Simulation summary

r²SCAN gives a Ga substitutional on Al in B2 nickel monoaluminide (dopant: Ga, 12.5%) an a of 2.863 angstrom, an average distance from the dopant site to its 8 nearest neighbors of 2.484 angstrom and a relative variation of the volume per atom of 0.240 %.
PBEsol predicts that an Au substitutional on Pd (next to 2 In, 3 Mn, 1 Pd and 6 Rh) in InPd2Rh2Mn (Pm) (dopant: Au, 12.5%) has an a of 5.501 angstrom, a cell length b of 3.922 angstrom, a cell length c of 8.241 angstrom, an average distance from the dopant site to its 12 nearest neighbors of 2.768 angstrom and a relative variation of the volume per atom of 0.748 %.
rev-vdW-DF2 gives a vanadium substitutional on Nb in SnNbS4 (P3m1) (on 1 of 4 sublattice sites) an a of 3.528 angstrom, a cell length c of 11.78 angstrom, an average distance from the dopant site to its 6 nearest neighbors of 2.461 angstrom and a relative variation of the volume per atom of -0.250 %.
r2SCAN+D3(BJ) gives PtTiSe3Te (Pm) an a of 6.031 angstrom, a cell length b of 3.681 angstrom, a cell length c of 6.136 angstrom, a theoretical density of 7.404 g cm⁻³, a mean nearest-neighbor separation of 2.506 angstrom and a β angle of the conventional unit cell of 90.57 deg.
r2SCAN+D3(BJ) gives indium(II) telluride (R3m) an a of 4.318 angstrom and a cell length c of 26.71 angstrom.
PBEsol predicts that a Li substitutional on Mg in TiAl2MgO6 (P-3m1) (on 1 of 4 sublattice sites) has an a of 2.985 angstrom, a cell length c of 14.15 angstrom, an average distance from the dopant site to its 6 nearest neighbors of 2.100 angstrom and a relative variation of the volume per atom of 0.182 %.
PBE predicts that a sheet of Ge2PBr has an a of 3.780 angstrom, a cell length b of 4.608 angstrom and a vertical height h between the lowest and highest atoms of 8.655 angstrom.
PBEsol predicts that Ti2ReB2 (P4/mbm) has an a of 5.900 angstrom and a cell length c of 3.140 angstrom. Experimentally, Ti2ReB2 (P4/mbm) has a = 5.898, c = 3.189 Å (diffraction).